Calculated properties

formula, space group, system, method, volume [Å³ per atom], experiment
CaCoGe, P4/nmm, at 6 GPa, GGA-PBEsol, 16.9, -
Cs2NiRhS4, P2/c, -, HSE12, 22.2, -
Sc2GaZn, Fm-3m, -, PET-OMat-S (machine-learned potential), 18.8, -
ScOBr (scandium oxybromide), C2/m, -, rVV10, 20.0, "ScOBr (Pmmn): volume = 20.36 Å³/atom (293 K, diffraction)"